First-principles data

AgSc2AsSe2 (I-4m2) by HSE -> computed band gap 1.93 eV
γ-magnesium orthosilicate, (110)-plane biaxial strain: +3% by GGA-PBEsol (remark: without LO-TO splitting) -> highest zone-center phonon frequency 779 cm-1; vs observed: unstrained Mg2SiO4 (Fd-3m): highest zone-centre phonon 834 cm⁻¹ (Raman)
RbMoTeO6 (P312), +0.5% uniaxial strain along [0001] by WC -> density of states within about 0.2 eV of the Fermi level 0.209 states/eV per atom
Zr2Ti2GeSi (P4mm), -1% biaxial strain in the (001) plane by r²SCAN -> lowest optical phonon at the zone centre (negative if imaginary) 136.1 cm⁻¹
lithium fluorosulfonate (LiSO3F) (C2/m), (001)-plane biaxial strain: -1.5% by rVV10 -> energy relative to the unstrained cell 1.024 meV/atom, mean in-plane stress, positive in tension -0.882 GPa
Hf3ZrC2N2 (P4/mmm) by MS0 -> volume 12.0 Å³/atom
HgPbSe2 (P-4m2), +2% biaxial strain in the (110) plane by HSE -> computed band gap 0.70 eV
BaPbHf2O6 (Imm2) by HSE06+BSE -> refractive index at 589 nm with excitons 2.395
GaAlNAs (Pmn21) by r²SCAN -> density of states within about 0.2 eV of the Fermi level 0.063 states/eV per atom, shear modulus (Hill average) 55.17 GPa, Young's modulus (Hill average) 140.9 GPa, Poisson's ratio (Hill average) 0.277, Vickers hardness (empirical estimate) 8.330 GPa, longitudinal speed of sound in a polycrystal 6.125 km/s
CdZn3S2Se2 (R3m) by r2SCAN+rVV10 -> hole mass (harmonic mean over directions) 0.420 m_e
KPN2 (Fd-3m), on the lattice of RbPN2 by MN12-SX -> computed smallest direct gap 3.631 eV
BaSr2As2 (P-3m1) by GGA-PBEsol (remark: doubtful: two programs disagree under PBEsol) -> hole mass (harmonic mean over directions) 0.574 m_e, elastic constant C33 28.38 GPa
Pd3CuGa2 (P4/mmm) by r²SCAN -> density 10.31 g/cm³, mean distance to the nearest neighbour 2.611 Å, lattice constant a 3.141 Å, lattice constant c 8.520 Å, mean distance from the Ga site to its 9 nearest neighbours 2.648 Å
W2Se3Te (P-6m2) by rVV10 (remark: doubtful) -> mean electron effective mass 0.49 m_e
CdZn3S3Se (R3m), +4.5% shear strain between [0001] and [11-20] by PET-MAD-S 1.6 (machine-learned potential) -> lowest optical phonon at the zone centre (negative if imaginary) 39.11 cm⁻¹
Ta10CoIr (C2/m) by SCAN+rVV10 -> density of states within about 0.4 eV of the Fermi level 0.694 states/eV per atom, spin polarisation near the Fermi level 5.38 %, largest spin moment on one atom 1.496 μB
SnGeSi (P3m1), (0001)-plane biaxial strain: -1% by r²SCAN -> strain normal to the (0001) plane 0.421 %
ScInAlN3 (P3m1) by MS-B86bl -> computed band gap 1.96 eV
Co4AlIn2Ge (Pmmm), (001)-plane biaxial strain: +3% by r²SCAN -> density of states within about 0.2 eV of the Fermi level 0.465 states/eV per atom, spin polarisation near the Fermi level -10.10 %, largest spin moment on one atom 0.999 μB, energy relative to the unstrained cell 19.04 meV/atom, mean in-plane stress, positive in tension 7.020 GPa
GaAl2As3 (P3m1), (10-10)-plane biaxial strain: +2% by GGA-PBEsol -> computed band gap 0.78 eV
Fr2NaGaClF5 (I4mm) by HSE -> computed band gap 5.77 eV
In6TeS12 (R-3) by PET-OMat-S (machine-learned potential) (remark: doubtful: it relaxed to a cell whose proportions differ from the given one's by over 8%) -> bulk modulus 25 GPa
CoNiCu2 (I-4m2) by MS-B86bl -> density of states within about 0.2 eV of the Fermi level 1.210 states/eV per atom, mean Fermi velocity 2.286 10⁵ m/s, spin polarisation near the Fermi level -74.60 %, largest spin moment on one atom 1.884 μB
tellurium dioxide (TeO2) (Fdd2), (001)-plane biaxial strain: +1% by PBE0 -> computed band gap 5.02 eV; vs observed: unstrained TeO2 (amorphous): optical gap 3.79 eV (UV optical absorption)